Calculated properties

When ordered Si1.5Ge0.5C (P3m1, No. 156) is calculated with DFT-PBE, the near-Fermi-level density of states (DOS, window half-width ≈ 0.2 eV) is 0.202 states/eV per atom. When diiron phosphide (Fm-3m, No. 225) (on the lattice of Ir2P) is calculated with PW91, the near-Fermi-level density of states (DOS, window half-width ≈ 0.2 eV) is 1.473 states/eV per atom, the Fermi-surface average of v_F is 2.198 10⁵ m/s, the electron spin polarization in an energy window around E_F is -74.18 % and the maximum local spin moment is 1.370 μB. In experiments on unstrained Fe2P (P-62m), the ordered moment is 2.2 μB (for Fe, the largest, at the site with five P neighbours, by neutron diffraction). When SnReSSe3 (P3m1, No. 156) (-3% biaxial strain in the (0001) plane, other dimensions held) is calculated with DFT (LDA), the near-Fermi-level density of states (DOS, window half-width ≈ 0.2 eV) is 0.668 states/eV per atom. We ran BLYP on a two-dimensional crystal of NbSnS4 and found that its near-Fermi-level density of states (DOS, window half-width ≈ 0.2 eV) is 0.461 states/eV per atom. When RuCoNi (P21/m, No. 11) (+0.5% biaxial strain in the (100) plane) is calculated with DFT-PBEsol, the near-Fermi-level density of states (DOS, window half-width ≈ 0.2 eV) is 1.444 states/eV per atom, the electron spin polarization in an energy window around E_F is -16.63 %, the maximum local spin moment is 1.090 μB, the ΔE vs. the undeformed cell is 0.865 meV atom⁻¹ and the half-trace of the in-plane stress tensor (compression negative) is 2.399 GPa. We ran DFT-PBEsol on PtRu2Ni (P-6m2, No. 187) and found that its near-Fermi-level density of states (DOS, window half-width ≈ 0.2 eV) is 1.255 states/eV per atom and its Fermi-surface average of v_F is 3.115 10⁵ m/s. When rock-salt ZrN (Fm-3m) is calculated with PBE+SOC, the near-Fermi-level density of states (DOS, window half-width ≈ 0.2 eV) is 0.328 states/eV per atom and the Fermi-surface average of v_F is 10.23 10⁵ m/s. When TiTaAl2 (Pmmm) is calculated with revPBE, the near-Fermi-level density of states (DOS, window half-width ≈ 0.2 eV) is 0.617 states/eV per atom and the Fermi-surface average of v_F is 4.200 10⁵ m/s. When Ti2PdCoSi4 (Pm, No. 6) (at 3 GPa) is calculated with DFT-PBE, the near-Fermi-level density of states (DOS, window half-width ≈ 0.2 eV) is 0.504 states/eV per atom. We ran DFT-PBE on MgInGe (F-43m, No. 216) and found that its near-Fermi-level density of states (DOS, window half-width ≈ 0.2 eV) is 0.623 states/eV per atom, its Fermi-surface average of v_F is 7.600 10⁵ m/s, its single-crystal elastic constant C11 is 41.77 GPa, its single-crystal elastic constant C12 is 37.89 GPa and its single-crystal elastic constant C44 is -12.12 GPa. We ran RPBE on ordered Ba0.5Ca0.5FeO3 (P4/mmm, No. 123) (spins alternating (001) planes) (remark: doubtful) and found that its near-Fermi-level density of states (DOS, window half-width ≈ 0.2 eV) is 0.200 states/eV per atom. When zinc tin nitride (P-6m2, No. 187) is calculated with PBE+D3(BJ), the near-Fermi-level density of states (DOS, window half-width ≈ 0.2 eV) is 0.258 states/eV per atom and the Fermi-surface average of v_F is 2.939 10⁵ m/s. When HfZr2N3 (P-3m1) is calculated with DFT-PBE, the near-Fermi-level density of states (DOS, window half-width ≈ 0.2 eV) is 0.303 states/eV per atom. When Sn2CS (P63/mmc) is calculated with DFT (r2SCAN) (remark: doubtful), the near-Fermi-level density of states (DOS, window half-width ≈ 0.2 eV) is 0.302 states/eV per atom. When Mn3InC (Pm-3m, No. 221) is calculated with DFT (r2SCAN), the near-Fermi-level density of states (DOS, window half-width ≈ 0.2 eV) is 0.511 states/eV per atom, the electron spin polarization in an energy window around E_F is -26.21 % and the maximum local spin moment is 3.010 μB. We ran rSCAN on ordered Sn0.5Si1.5GeC (Pmm2, No. 25) (+1.6% biaxial strain in the (001) plane) and found that its near-Fermi-level density of states (DOS, window half-width ≈ 0.2 eV) is 0.211 states/eV per atom.